According to PET-OMAD-S (machine-learned potential), alpha-aluminium trifluoride (remark: without LO-TO splitting) has a highest phonon wavenumber at q = 0 (without LO–TO splitting) of 686 cm-1.
At the DFT-r2SCAN level, TiS<sub>2</sub> (titanium disulphide) (Pbcn) shows a ΔE<sub>f</sub> of -1.4 eV atom⁻¹. As measured, TiS2 (P-3m1) has a formation enthalpy of -407 kJ/mol (powder, thermochemical tables of Kubaschewski et al.).
According to PBE+D3(BJ), 2H-SnS2 (P-3m1) (-2.25% uniaxial strain along [1-100]) has an atomic volume of 22 Å3/atom.
According to DFT (LDA), the palladium zirconium silicide Pd<sub>2</sub>ZrSi<sub>2</sub> (I4/mmm) (keeping the Fe<sub>2</sub>ZrSi<sub>2</sub> lattice) has a density of electronic states g(E) within roughly 0.2 eV on either side of the Fermi level of 0.426 states/eV per atom.
At the DFT-r2SCAN level, Pt (platinum) (Fm-3m) shows an atomic volume of 15 Å3/atom. In the lab, it shows a volume of 15.08 Å³/atom (diffraction).
At the DFT-r2SCAN level, cubic sodium tetraselenoantimonate ((001) in-plane biaxial strain of +1%) (remark: doubtful) shows an ε<sub>zz</sub> (z normal to the (001) plane) of -1.024 %.
According to PET-MAD-S 1.6 (machine-learned potential), SiC (carborundum) (P3m1) (pressure: 7.5 GPa) has an atomic volume of 10 Å3/atom. In experiments on SiC (R3m) at ambient pressure, the volume is 10.33 Å³/atom (diffraction).
At the DFT-PBEsol level, HgZn<sub>2</sub>SSe<sub>2</sub> (I-4m2) shows a ρ of 6.197 g/cm3, a mean nearest-neighbour distance of 2.433 Å, an a-axis length of 4.016 Å, a lattice constant c of 17.32 Å and an average nearest-neighbor distance at the 4-coordinate Hg site of 2.632 Å.